At the HISS level, S4Se6Sn4Ti (P3m1, No. 156) shows a calculated energy gap of 1.40 eV. According to HSE06, RuCo2NiSi8 (P4/mmm) has a calculated energy gap of 0.00 eV. According to vdW-DF3-opt2, Cu2In2TiZn2Zr (P-4m2, No. 115) has a calculated energy gap of 0.00 eV. At the PBEsol+D3(BJ) level, SrZn2AlGe (I4mm) shows a calculated energy gap of 0.00 eV. At the PBEsol level, CsNbS2 (P-6m2, No. 187) (remark: doubtful: the gap is so narrow that the bands may be crossed or inverted) shows a calculated energy gap of 0.12 eV. According to HSE06, I3InLi2 (P-4m2, No. 115) (pressure: 4 GPa) has a calculated energy gap of 2.57 eV. According to WC, Mg2AsP3 (C2) has a calculated energy gap of 1.01 eV. According to r²SCANh, InN3Sc2 (Immm, No. 71) has a calculated energy gap of 2.23 eV. At the HSE06 level, chalcopyrite AgInS2 (I-42d) (-4.5% biaxial strain in the (001) plane) shows a calculated energy gap of 1.46 eV. Measurements on unstrained AgInS2 (chalcopyrite, I-42d) find a band gap of 1.9 eV (direct, at unspecified low temperature, electroreflectance). At the TASK level, Br3ClF4Rb2Sc2 (I4mm, No. 107) (biaxially strained by -4.5% in the (001) plane, cell otherwise fixed) shows a calculated energy gap of 4.87 eV. At the DD-RSH-CAM level, CaMgSe2 (P-4m2, No. 115) shows a calculated energy gap of 4.23 eV. According to HSE06, NbAl (Fd-3m) has a calculated energy gap of 0.00 eV. At the MS0 level, L-FMg2N shows a calculated energy gap of 2.97 eV. According to PBEsol, Ca2PtAu3 (R-3m) (on the lattice of Ca2PtNi3) has a calculated energy gap of 0.00 eV. At the r2SCAN level, CoO2Pt (R-3m, No. 166) (strained +1.5% in shear between [1-100] and [11-20]) shows a calculated energy gap of 0.00 eV. In experiments on unstrained CoO2Pt (delafossite 3R, R-3m), the band gap is 0 eV (metallic, no gap). According to GW (G0W0@HSE06), AlBiO4 (Cmcm) has a calculated energy gap of 2.50 eV. According to HSE06, Al4InPSb4 (I-4, No. 82) has a calculated energy gap of 1.78 eV. According to vdW-DF3-opt1, CuHfSn (F-43m, No. 216) (using the HfIrSn cell parameters) has a calculated energy gap of 0.00 eV. At the LDA level, Al4TaTi3 (C2, No. 5) shows a calculated energy gap of 0.00 eV. At the PBEsol+DMFT level, Ti2AlN (P63/mmc) (+3.38% shear strain between [0001] and [11-20]) shows a calculated energy gap of 0.00 eV. Experiment gives unstrained Ti2AlN (MAX phase, P63/mmc) a band gap of 0 eV (a metal, no gap). At the DD-RSH-CAM level, Al2As3Ga2Sb (Pmm2, No. 25) ((001) in-plane biaxial strain of +0.75%) shows a calculated energy gap of 1.24 eV. At the HSE06 level, Ga2O3 (Pbcn, No. 60) (uniaxial [001] strain of -2%) shows a calculated energy gap of 4.31 eV. In experiments on Ga2O3 (phase not stated), the band gap is 4.8 eV (native surface oxide on Ga). At the M06-SX level, CdPt2SrZn (I-4m2, No. 119) shows a calculated energy gap of 0.00 eV. At the BLYP level, AuPd2 (I4/mmm, No. 139) shows a calculated energy gap of 0.00 eV. According to DD-r²SCANH, Ba2InPO6 (Fm-3m) has a calculated energy gap of 3.26 eV. According to LDA, Zn2CdSe2Te (Cmc21) has a calculated energy gap of 0.93 eV. At the r2SCAN level, AlCd8 (I4/mmm, No. 139) shows a calculated energy gap of 0.00 eV. At the HSE06 level, ordered In0.25Ga0.75N (R3m, No. 160) (strained +1.5% in shear between [1-100] and [11-20]) shows a calculated energy gap of 1.71 eV. Experimentally, In0.25Ga0.75N (alloy, P63mc) has a band gap of 2.55 eV (film, 105 nm, 295 K, optical transmission). At the HLE17 level, NO2TiY (I2_12_12_1, No. 24) shows a calculated energy gap of 1.57 eV. According to HLE17, BaMgOPo (P63mc) has a calculated energy gap of 2.74 eV. At the HSE06 level, CuGaRhTi (I-4m2, No. 119) (using the TiIrRhGa cell parameters) shows a calculated energy gap of 0.00 eV. According to HSE06, SrNb2O6 (P-31m) has a calculated energy gap of 5.30 eV. When SrNb2O6 (P21/c) is measured, the band gap is 4.18 eV (powder, UV-vis diffuse reflectance absorption edge).